First-principles data

- caesium arsenide in P6$_3$cm: BLYP volume 56.2 Å³ per atom; vs measured: volume 46.77 Å³/atom (293 K, diffraction)
- SrHI$_3$O$_9$ in P2$_1$/c: r2SCANh volume 14.9 Å³ per atom
- SbSBr in Pnma: BLYP (remark: it relaxed far from the starting structure) volume 42.4 Å³ per atom; vs measured: volume 26.01 Å³/atom (diffraction)
- ferrous bromide in P$\bar{3}$m1: BEEF-vdW volume 27.4 Å³ per atom; vs measured: volume 25.63 Å³/atom (293 K, diffraction)
- C14 Os$_2$Sc: AM05 volume 16.2 Å³ per atom
- chalcopyrite copper gallium selenide in I$\bar{4}$2d: GGA-PBE volume 22.7 Å³ per atom; vs measured: volume 21.76 Å³/atom (293 K, diffraction)
- PdSn2 in I41/acd: LDA volume 20.8 Å³ per atom; vs measured: volume 21.37 Å³/atom (diffraction)
- iridium diselenide in Pnma: vdW-DF-cx volume 19.6 Å³ per atom; vs measured: volume 19.35 Å³/atom (diffraction)
- strontium nitrate in Pa$\bar{3}$: PBE+D3 volume 13.3 Å³ per atom; vs measured: volume 13.23 Å³/atom (diffraction)
- ferroelectric LN: r2SCANh volume 10.5 Å³ per atom; vs measured: volume 10.62 Å³/atom (300 K, diffraction)
- cubic Laves phase Fe$_2$Lu: revPBE+D3 volume 14.6 Å³ per atom
- rock-salt niobium(IV) carbide: GGA-PBEsol volume 11.0 Å³ per atom; vs measured: volume 11.16 Å³/atom (diffraction)
- C40 tantalum disilicide in P6$_4$22: vdW-DF3-opt2 volume 14.5 Å³ per atom; vs measured: volume 14.47 Å³/atom (diffraction)
- Au$_2$Y in I4/mmm: revPBE+D3 volume 20.1 Å³ per atom
- Pd$_3$Gd in Pm$\bar{3}$m: MACE-MPA-0 (a learned potential that was trained on PBE), at its own relaxed structure and not DFT's volume 18.1 Å³ per atom; vs measured: volume 16.98 Å³/atom (diffraction)
- orthorhombic antimony(III) sulfide: r²SCAN volume 26.0 Å³ per atom; vs measured: volume 24.38 Å³/atom (293 K, diffraction)
- CuCsS$_6$ in P$\bar{1}$: revPBE (remark: it relaxed far from the starting structure) volume 36.6 Å³ per atom; vs measured: volume 25.24 Å³/atom (diffraction)
- beta-digallium triselenide in Cc: r²SCAN volume 25.2 Å³ per atom; vs measured: volume 24.56 Å³/atom (diffraction)
- TiCu$_3$LiS$_4$ in P$\bar{4}$3m: SCAN volume 18.0 Å³ per atom
- P2Se5 in P21/c: r²SCAN volume 29.1 Å³ per atom; vs measured: volume 26.97 Å³/atom (295 K, diffraction)
- SnMn$_3$ in P6$_3$/mmc: PBEsol, at 300 K with vibrations, on the crystal relaxed again in that volume 13.7 Å³ per atom; vs measured: volume 15.77 Å³/atom (diffraction)
- thallium gallium telluride in I4/mcm: HSE06 volume 31.8 Å³ per atom; vs measured: volume 30.48 Å³/atom (diffraction)
- Au$_2$Sc in I4/mmm: HSEsol volume 17.8 Å³ per atom
- B-type samarium(III) oxide: B3LYP volume 15.4 Å³ per atom; vs measured: volume 14.97 Å³/atom (diffraction)